First-principles data

According to r2SCAN, Ga$_3$Y$_3$Si [Imm2] has an enthalpy of formation of -0.79 eV/atom. At the Boltzmann equation in r2SCAN level, beta-dicalcium silicate (temperature: 300) shows a Tr(κ$_L$)/3 at 300 K from DFT (r2SCAN) and the Boltzmann transport equation of 2.87 W/mK, a lowest directional κ$_L$ at 300 K (r2SCAN) of 2.56 W/mK, a r2SCAN Boltzmann-transport lattice thermal conductivity anisotropy (highest/lowest direction) at 300 K of 1.31, an average phonon linewidth-to-frequency ratio at 300 K from the Boltzmann transport equation with r2SCAN of 2.71 % and a relative coherence contribution to the lattice thermal conductivity at 300 K (BTE, r2SCAN) of 23.71 %. According to Boltzmann equation in the hybrid HSE06, chalcopyrite SnMgAs$_2$ has a κ$_C$/(κ$_P$ + κ$_C$) at 300 K (phonon BTE, HSE06) of 0.88 %, a κ$_{lat}$ anisotropy (most conductive over least conductive direction) at T = 300 K in HSE06 of 1.06, a smallest principal value of the lattice thermal conductivity tensor at 300 K (HSE06) of 13.68 W/mK, a mean fractional phonon linewidth ⟨Γ/ω⟩ at T = 300 K from HSE06 of 0.7 % and an orientationally averaged κ$_{ph}$ at T = 300 K from the BTE with HSE06 force constants of 13.97 W/mK. At the r2SCAN level, pyrochlore lutetium titanate shows a net magnetization of 0.00 Bohr magnetons per atom. According to Meep, on r2SCAN+rVV10, InSb2Te [P-3m1] has an extinction ratio of the wire-grid polarizer at 248 nm of 26.1 dB and a WGP transmittance T at λ = 248 nm of 50 %. At the r2SCAN level, 6H-FeBaO$_3$ [P6$_3$/mmc] shows a calculated bandgap energy of 0.00 eV. At the r2SCAN+U level, Ni2Ge3O8 [C2/m] shows a net magnetization of 0.00 Bohr magnetons per atom. According to Boltzmann equation in the hybrid HSE06, X2 phase yttrium orthosilicate has a κ$_C$/(κ$_P$ + κ$_C$) at 300 K (phonon BTE, HSE06) of 12.93 %, a highest-to-lowest directional ratio of lattice thermal conductivity κ$_l$ at 300 K obtained by solving the BTE with HSE06 of 1.12, a LTC in the most thermally resistive direction at 300 K from the phonon Boltzmann equation at the HSE06 level of 3.55 W/mK, an average phonon broadening relative to mode frequency at 300 K from the BTE with the HSE06 hybrid functional of 1.80 %, an orientationally averaged κ$_{ph}$ at T = 300 K from the BTE with HSE06 force constants of 3.81 W/mK and an average lattice thermal conductivity at 300 K for a grain size of 20 nm (HSE06) of 1.93 W/mK. Experimentally, it has a thermal conductivity of 3.5 W/(m K) (polycrystal, 295 K, approximate measured value quoted from Tian 2016).